At the PBEsol level, cerium hexaboride (space group Pm-3m, #221) shows a theoretical density of 4.974 g/cc, an average nearest-neighbor distance of 1.820 Å, an a-axis length of 4.090 Å and a ⟨dNN⟩ (Ce site, 24-fold coordination) of 3.004 Å. In experiments on it, the density is 4.82 g/cm³ and a = 4.138 Å (cubic).

At the revTPSS level, CoPt3SiGe3 (space group Pm) (remark: doubtful: it includes the strain energy of another functional's geometry) shows a heat of formation of -0.52 eV/atom.

At the Stillinger-Weber (force field) level, ordered HgSe0.5Te0.5 (space group P3m1, #156) (+2.4% uniaxial strain along [11-20]) shows a strain energy of 2.462 meV/atom and an applied uniaxial stress (σ > 0 for tension) of 1.056 GPa.

According to PBEsol, chromium thiobromide (space group Pmmn, #59) (at 2 GPa) has a largest single-site spin moment (m_max) of 2.761 Bohr magnetons. In experiments on CrSBr (Pmmn), the ordered moment is 3.09 μB (for Cr, at 1.8 K, by neutron diffraction, on a powder).

At the HSE06@PBE level, PbSb2O6-type CaSb2O6 (space group P-31m) (+2.25% uniaxial strain along [1-100]) shows a theoretical min. direct gap of 4.723 eV.

At the r2SCAN level, an isolated sheet of PtSe4Sn (+2% biaxial strain in its plane) shows a VBM depth below vacuum of 5.93 eV.

According to PBEsol, LiMn2NaS4 (space group Pm, #6) has a total magnetic moment per atom of 1.00 μ_B/atom.

At the PBEsol level, BaO6PbTi2 (space group I4mm, #107) (+0.8% biaxial strain in the (001) plane) shows a perpendicular strain ε⊥ along the (001) normal of -1.273 %.

At the PBE+D3(BJ) level, As2In3Sb (space group Imm2, #44) (remark: doubtful) shows a VRH shear modulus G of 23.05 GPa, an aggregate Young's modulus Y (VRH) of 59.77 GPa, a VRH Poisson's ratio of 0.297, a Vickers hardness HV from an empirical formula of 3.480 GPa, a polycrystalline P-wave velocity of 3.803 km/s and a speed of sound (shear waves, polycrystal) of 2.045 km/s.

At the PBEsol level, WSiC2 (space group P-4m2) shows a mean atomic volume of 11.7 Å³/atom.

According to HSE06, an isolated sheet of ordered ZnSe0.75Te0.25 (remark: doubtful) has a CBM depth below vacuum of 3.11 eV.

At the PET-OMat-S (machine-learned potential) level, AgAu2Cu (space group Fm-3m, #225) shows a heat of formation of -0.01 eV/atom.